Relaxed structures from a DFT study of W on Si's site in Si (Fd-3m)

They can include metastable forms and reference structures, such as a clean host or a free molecule. Learned potentials proposed many of the starting structures, and made any amorphous part.

A periodic cell (Si53W, charge -1, net moment 1 μB), relaxed in DD-RSH-CAM:
54
Lattice="8.1665 -8.1665 0 8.1665 0 8.1665 0 -8.1665 8.1665" pbc="T T T"
Si 4.765 -3.4 2.016
Si 7.472 -6.108 2.069
Si 2.065 -0.695 2.084
Si 8.857 -10.222 3.421
Si 6.129 -7.5 3.406
Si 3.409 -4.763 3.399
Si 4.772 -6.135 4.746
Si 4.761 -0.665 4.747
Si 7.49 -8.853 4.759
Si 10.205 -6.116 4.763
Si 2.037 -3.419 4.766
Si 7.497 -3.386 4.762
Si 8.863 -12.934 6.138
Si 6.129 -10.21 6.13
Si 11.568 -10.202 6.115
Si 3.419 -7.489 6.11
Si 8.847 -7.486 6.125
Si 6.131 -4.766 6.114
Si 7.492 -11.572 7.477
Si 4.763 -8.847 7.477
Si 10.209 -8.847 7.482
Si 2.088 -6.128 7.46
Si 7.486 -6.125 7.481
Si 12.929 -6.122 7.479
Si 4.764 -3.403 7.461
Si 10.202 -3.396 7.479
Si 7.433 -0.674 7.455
Si 6.125 -12.93 8.844
Si 11.575 -12.911 8.818
Si 3.4 -10.207 8.846
Si 14.284 -10.227 8.817
W 8.85 -15.664 8.862
Si 8.843 -10.207 8.852
Si 6.118 -7.483 8.851
Si 11.575 -7.489 8.851
Si 8.85 -4.766 8.851
Si 10.208 -11.574 10.197
Si 12.941 -8.859 10.194
Si 7.485 -8.84 10.208
Si 4.757 -6.108 10.193
Si 10.209 -6.13 10.208
Si 7.49 -3.393 10.196
Si 11.57 -15.628 11.576
Si 8.843 -12.921 11.582
Si 14.295 -12.923 11.562
Si 6.121 -10.208 11.569
Si 11.569 -10.211 11.564
Si 8.847 -7.486 11.586
Si 12.93 -11.569 12.925
Si 10.211 -8.856 12.931
Si 7.487 -6.11 12.929
Si 14.275 -15.639 14.276
Si 11.563 -12.925 14.299
Si 8.833 -10.202 14.304
